DFT results

Q: What does r²SCAN+U give for Sr$_{6}$Ni$_{4}$Ga$_{2}$O$_{17}$ in C2, #5?
A: The volume per atom is 12.8 Å³ per atom.

Task: estimate the r²SCAN+rVV10 result for Ac$_{3}$In in Pm$\bar{3}$m, #221.
Answer: volume per atom 37.5 Å³ per atom

Task: estimate the r²SCAN result for ZrSiS in P4/nmm, #129.
Answer: volume per atom 17.1 Å³ per atom
In the lab, it shows a volume of 16.86 Å³/atom (diffraction).

Task: estimate the r²SCAN result for Ti5Ge3 in P63/mcm.
Answer: volume per atom 16.0 Å³ per atom
In experiments on it, the volume is 16.06 Å³/atom (diffraction).

Q: What does r²SCAN give for Cu5Hg2Ga5Cl24 in P2?
A: The volume per atom is 26.0 Å³ per atom.

Q: What does r²SCAN give for TaPt$_{5}$Si in P4/mmm, #123?
A: The volume per atom is 15.5 Å³ per atom.

Task: estimate the r²SCAN+rVV10 result for KCoO2 in R-3m.
Answer: volume per atom 10.9 Å³ per atom
As measured, KCoO2 (P4/nmm) has a volume of 14.36 Å³/atom (diffraction).

Q: What does GGA-PBE give for CsY$_{2}$Pb$_{2}$ in I4/mmm, #139?
A: The volume per atom is 41.0 Å³ per atom.